{"formula": "tetragonal Dy₂Mn₃Si₅", "sg": "#128", "xc": "DFT-r2SCAN", "remark": "4f levels left out", "computed band gap [eV]": 0.00}
{"formula": "Cu2ZnGeTeSe3", "sg": "Cm", "xc": "DFT-HSE06", "computed band gap [eV]": 0.66}
{"formula": "ZrSe3", "sg": "P21/m", "expt.": "optical gap 1.2 eV (ZrSe3 type, optical absorption)", "xc": "G0W0 with spin-orbit coupling", "computed band gap [eV]": 1.22}
{"formula": "orthorhombic LaYSe₃", "sg": "#62", "xc": "DFT-HSE06", "computed band gap [eV]": 1.22}
{"formula": "orthorhombic cesium peroxide", "sg": "#71", "xc": "DFT-HSE06", "computed band gap [eV]": 3.22}
{"formula": "tetragonal Li₄OI₂", "sg": "#139", "xc": "DFT-HSE06", "computed band gap [eV]": 5.42}
{"formula": "triclinic Sr₇AgZr₈(BO₃)₁₆", "sg": "#2", "xc": "r²SCAN0", "computed band gap [eV]": 3.03}
{"formula": "Ag2ZnSiTe4", "sg": "I-42m", "xc": "r²SCAN+rVV10", "computed band gap [eV]": 0.48}
{"formula": "triclinic Hf₇NbO₁₆", "sg": "#1", "xc": "DFT-HSE06", "computed band gap [eV]": 1.81}
{"formula": "Li7Ti7Nb5O30", "sg": "P3", "xc": "DFT-HSE06", "computed band gap [eV]": 4.04}
{"formula": "monoclinic ordered Ga₀.₇₅Al₀.₂₅N", "sg": "#6", "expt.": "Ga0.75Al0.25N (alloy, P63mc): band gap 3.95 eV (film, 106 nm, 300 K, spectroscopic ellipsometry)", "xc": "HSE06+D3", "computed band gap [eV]": 3.91}
{"formula": "orthorhombic Ho₈Cr₇MoO₃₂", "sg": "#23", "xc": "DFT-r2SCAN", "remark": "4f levels left out", "computed band gap [eV]": 0.17}
{"formula": "monoclinic antimony tritelluride", "sg": "#12", "expt.": "Sb2Te3 (tetradymite, R-3m): band gap 0.3 eV (298 K)", "xc": "G0W0 with spin-orbit coupling", "computed band gap [eV]": 0.43}
{"formula": "monoclinic ordered ZnSnAs₁.₅P₀.₅", "sg": "#5", "xc": "DFT-HSE06", "computed band gap [eV]": 0.97}
{"formula": "monoclinic Ge₃As₂P", "sg": "#12", "xc": "DD-r²SCANH with spin-orbit coupling", "computed band gap [eV]": 1.55}
{"formula": "orthorhombic CsAlSiO₄", "sg": "#62", "xc": "DFT-HSE06", "computed band gap [eV]": 6.30}
{"formula": "monoclinic Ba₂Zr₃S₈", "sg": "#12", "xc": "DFT-r2SCAN", "computed band gap [eV]": 1.84}
{"formula": "rock-salt YN", "sg": "Fm-3m", "expt.": "band gap 1.5 eV", "xc": "DFT-HSE06", "computed band gap [eV]": 1.10}
{"formula": "La2N", "sg": "R-3m", "xc": "r²SCAN+rVV10", "computed band gap [eV]": 0.00}
{"formula": "monoclinic Ca₃Al₈RhO₁₆", "sg": "#8", "xc": "DFT-HSE06", "computed band gap [eV]": 3.42}
{"formula": "rhombohedral Sc₃GaO₆", "sg": "#148", "xc": "DFT-HSE06", "computed band gap [eV]": 6.27}
{"formula": "rhombohedral ordered Mg₀.₉₃₇₅Hg₀.₀₆₂₅B₉N", "sg": "#160", "xc": "DFT-HSE06", "computed band gap [eV]": 2.09}
{"formula": "trigonal Sr₂Bi₂Se₅", "sg": "#164", "xc": "DFT-HSE06", "computed band gap [eV]": 1.24}
{"formula": "Cu2ZnGeTe2Se2", "sg": "C2", "xc": "r²SCAN+rVV10", "computed band gap [eV]": 0.13}
{"formula": "triclinic Sr₇Ag₈Be(AsO₄)₈", "sg": "#1", "xc": "DFT-HSE06", "computed band gap [eV]": 3.22}
{"formula": "tetragonal AgZn₂GaO₄", "sg": "#121", "xc": "DD-RSH-CAM with spin-orbit coupling", "computed band gap [eV]": 2.67}
{"formula": "tetragonal Ag₂PdF₄", "sg": "#139", "xc": "DFT-r2SCAN", "computed band gap [eV]": 1.94}
{"formula": "SrFeTeO6", "sg": "C2", "xc": "DFT-HSE06", "computed band gap [eV]": 2.06}
{"formula": "wurtzite ZnTe", "sg": "P63mc", "expt.": "ZnTe (P63mc): band gap 2.3 eV (nanostructure, micro-photoluminescence of single nanowires at room temperature)", "xc": "an optimally tuned hybrid with spin-orbit coupling", "computed band gap [eV]": 2.34}
{"formula": "monoclinic hafnium trisulfide", "sg": "#11", "expt.": "band gap 2.45 eV (monoclinic P2_1/m, single crystal, UV-VIS absorption)", "xc": "G0W0 with spin-orbit coupling", "computed band gap [eV]": 2.36}
{"formula": "tetragonal Cu₁₆Mg₈PtGe₇Te₃₂", "sg": "#121", "xc": "DFT-HSE06", "computed band gap [eV]": 0.17}
{"formula": "L12 ScRh₃", "xc": "r²SCAN+rVV10", "computed band gap [eV]": 0.00}